rhombohedral ScZnAlO₄ (R3m, No. 160) | DFT (PBEsol) | length of lattice vector a 3.214 Å | unit cell dimension c 25.23 Å | mass density 4.444 g/cc | mean NN distance 1.924 Å | distance from zinc to the closest atom in its first coordination shell 1.945 Å | maximum first-shell bond length around zinc 1.974 Å
monoclinic MgSn₂O₃ (P2₁/m, No. 11) | DFT (PBE) | E_form -1.59 eV/atom
trigonal Sc₂YN₃ (P3̄m1, No. 164) | DFT (PBEsol) (remark: without LO-TO splitting) | highest Γ-point phonon frequency 616 cm⁻¹
orthorhombic BaSrZr₂O₆ (Cmcm, No. 63) | r2SCAN meta-GGA | calculated energy band gap 3.94 eV
monoclinic Na₂Cu₂MoO₆ (C2, No. 5) | HSE06 hybrid DFT | calculated direct gap Eg,dir 3.105 eV | maximum local spin moment 0.714 μ_B
orthorhombic Pb₂O₃ (Cmcm, No. 63) | PBE+D3 | conduction-band effective mass 0.57 m_0
cubic SrF₂, (110) plane strained biaxially by +0.5% | DFT (PBE) | atomic volume 16.8 Å³/atom; vs experimental value: unstrained SrF2 (Fm-3m): volume 15.54 Å³/atom (diffraction)
L11 PtCu (R3̄m, No. 166) | PW91 | average DOS within approximately ±0.2 eV of the Fermi level 0.416 states/eV per atom | mean Fermi velocity ⟨vF⟩ 7.614 10⁵ m/s
Cd4S3Se (Cm), -4.5% biaxial strain in the (001) plane, other dimensions held | DFT (PBE) | calculated direct gap Eg,dir 1.003 eV
hexagonal SbTaP₂Cl₂ (P6̄m2, No. 187), at the lattice parameters of SbTaAs₂Cl₂ | PBE+D3(BJ) | average DOS within approximately ±0.2 eV of the Fermi level 0.505 states/eV per atom
cubic GeS (Fm3̄m, No. 225), at the lattice parameters of GeSe | DFT (PBEsol) | mean NN distance 2.781 Å | mean bond length between the S site and its 6 nearest neighbours 2.781 Å
rhombohedral AgCu₅AlSn (R3m, No. 160) | PET-OMat-S (machine-learned potential) | frequency of the lowest Γ-point optical mode (negative values denote imaginary frequencies) 51.90 cm⁻¹
tetragonal ZrVSe₄ (P4/mmm, No. 123) | DFT (PBE) | average DOS within approximately ±0.2 eV of the Fermi level 0.391 states/eV per atom | degree of spin polarisation around EF 49.90 % | maximum local spin moment 1.882 μ_B
tetragonal ordered HgSe₀.₅Te₀.₅ (P4̄m2, No. 115) | DFT (PBE) | atomic volume 33.8 Å³/atom
tetragonal Li₂HgI₄ (I4̄, No. 82) | PET-OMat-S+D3(BJ) (machine-learned potential) | E_form -1.07 eV/atom
Pb2ZrTiO6 (Pmm2), +2% uniaxial strain along [001] | DFT (PBE) | length of lattice vector a 4.013 Å | cell parameter along the b axis 7.951 Å | unit cell dimension c 4.541 Å | mass density 7.444 g/cc | mean NN distance 2.041 Å | distance from lead to the closest atom in its first coordination shell 2.487 Å
rock-salt TiN (Fm-3m), +0.5% uniaxial strain along [001] | MEAM (force field) | atomic volume 9.6 Å³/atom; vs experimental value: unstrained TiN (Fm-3m): volume 9.49 Å³/atom (diffraction)
tetragonal GeSi₂ (I4̄m2, No. 119), uniaxial [001] strain of +2%, laterally clamped | DFT (PBEsol) | hole effective mass mh* harmonically averaged over directions 0.161 m_0 | E_strain 3.648 meV/atom | uniaxial stress (tension positive) 2.804 GPa
NiSi (Pnma), on the lattice of PtSi | revTPSS | calculated energy band gap 0.00 eV
monoclinic In₄O₃ (P2₁/m, No. 11) | DFT-LDA | calculated energy band gap 0.00 eV
orthorhombic Bi₂TiScO₆ (Amm2, No. 38) | DFT (PBEsol) | average DOS within approximately ±0.2 eV of the Fermi level 0.319 states/eV per atom
rock-salt HfN (Fm-3m) | DFT-LDA | average DOS within approximately ±0.2 eV of the Fermi level 0.293 states/eV per atom | mean Fermi velocity ⟨vF⟩ 11.24 10⁵ m/s | G_VRH 180.7 GPa | isotropic Young's modulus in the Voigt–Reuss–Hill (VRH) scheme 454.0 GPa | elastic constant C11 697.0 GPa | elastic constant C12 117.1 GPa; vs experimental value: shear modulus 202 GPa (cubic), Young's modulus 420 GPa (ceramic, 298 K, stoichiometric, porosity unknown), C11 679 GPa (295 K, neutron scattering), C12 119 GPa (295 K, neutron scattering)
B27-TiB, +2.25% [001]/[010] shear strain | SevenNet-0 (machine-learned potential) | E_strain 2.043 meV/atom | shear component of the stress tensor 2.736 GPa
BiSb3Se3Te3 (R3m), -1.5% biaxial strain in the (001) plane | r2SCAN+D3(BJ) | calculated energy band gap 0.20 eV
wurtzite CdSe (P6₃mc, No. 186), (0001) plane strained biaxially by +0.75% | DFT (PBEsol) | E_strain 0.707 meV/atom | average of the two in-plane principal stresses (tension taken as positive) 0.625 GPa
monoclinic ordered InTe₀.₅S₀.₅ (Cm, No. 8) | PET-MAD-S 1.6 (machine-learned potential) | E_form -0.53 eV/atom
rhombohedral FeCo₃S₈ (R3̄, No. 148) | DFT (PBEsol) | length of lattice vector a 7.606 Å | unit cell dimension c 9.320 Å | mass density 5.218 g/cc | mean NN distance 2.207 Å
orthorhombic ordered Cd₀.₇₅Zn₀.₂₅Se (Cmmm, No. 65) | AM05 (remark: without LO-TO splitting) | highest Γ-point phonon frequency 223 cm⁻¹
Mg3FeF8 (Cmmm) | DFT-LDA | maximum local spin moment 3.528 μ_B
orthorhombic HfMoSi (Pnma, No. 62), (001) plane strained biaxially by +4.5% | DFT (PBEsol) | calculated energy band gap 0.00 eV
trigonal ordered Mg₀.₅Zn₀.₅Se (P3m1, No. 156), [11̄00] axis strained uniaxially by +1% | MACE-MPA-0 (machine-learned potential) | E_strain 0.448 meV/atom | uniaxial stress (tension positive) 0.563 GPa
orthorhombic Mg₃Se₂S (Cmc2₁, No. 36), (010) plane strained biaxially by +1.5% | DFT (PBE) | calculated energy band gap 2.84 eV